DFT results

ordered Mg0.5Zn0.5O (Pm, No. 6) / HSE06@PBE / calculated smallest direct gap 4.002 eV; vs measured: Mg0.5Zn0.5O (alloy, P63mc): band gap = 4.5 eV (film)
AgPd (P3m1, No. 156), (11-20) in-plane biaxial strain of -2.4% / PBE / atomic volume 16 Å³/atom
Fe3Co2Ni (P4/mmm, No. 123) / r2SCAN / electronic density of states near the Fermi level (within about 0.2 eV) 0.824 states/eV per atom / spin polarization near the Fermi level -66.87 % / highest spin magnetic moment among all atomic sites 3.064 μ_B
Y4AsO4Cl (P2/m, No. 10), +1% strain along [010], no Poisson relaxation / PBE0@PBE / calculated smallest direct gap 2.746 eV
LuSi (Cmcm, No. 63) / PET-OMat-S (machine-learned potential) / E_form -0.8 eV per atom
B2 NbRu (Pm-3m) / PBE+rVV10L / atomic volume 16 Å³/atom; vs measured: volume = 16.14 Å³/atom (diffraction)
ordered Zr0.5Ti0.5Se2 (P-4m2, No. 115) / PET-OMat-S (machine-learned potential) / E_form -0.9 eV per atom
NdNi3Sn9 (R32, No. 155) / PBE / unit-cell edge length a 7.860 angstrom / c lattice constant 34.40 angstrom